[HSE06@PBE] HfS2, nanosheet: theoretical band gap Eg = 2.27 eV
[DFT-LDA] PtIn2GeO6 (space group #146), uniaxially strained by +2.4% along [0001]: theoretical band gap Eg = 0.00 eV
[HISS] Co3In2B2 (space group #65): theoretical band gap Eg = 0.00 eV
[HSE06 hybrid DFT] Au4Pb (space group #139): theoretical band gap Eg = 0.00 eV
[r2SCAN meta-GGA] MgCdHg2Se4 (space group #121), +1% (110) biaxial strain: theoretical band gap Eg = 0.56 eV
[DFT (PBEsol)] LiTcO4 (space group #63), at the lattice parameters of LiMnO4: theoretical band gap Eg = 2.91 eV
[B3LYP] SnTiBr6 (space group #225): theoretical band gap Eg = 2.49 eV
[DD-r2SCANH] C22F14 (space group C2/m), at 2 GPa: theoretical band gap Eg = 3.98 eV [experiment: C22F14 (P21/c): optical gap 1.78 eV (film, spectroscopic ellipsometry)]
[HSE06 hybrid DFT] NaAuTe (space group #194): theoretical band gap Eg = 0.17 eV
[HSE06 hybrid DFT] Cu2CdSiTe4 (space group Ama2), +6.75% shear strain between [100] and [010]: theoretical band gap Eg = 1.19 eV
[DD-r2SCANH] C24H10F24N10Rh2 (space group #2): theoretical band gap Eg = 6.89 eV
[HSE06 hybrid DFT] Li2HgBr4 (space group Aem2): theoretical band gap Eg = 3.23 eV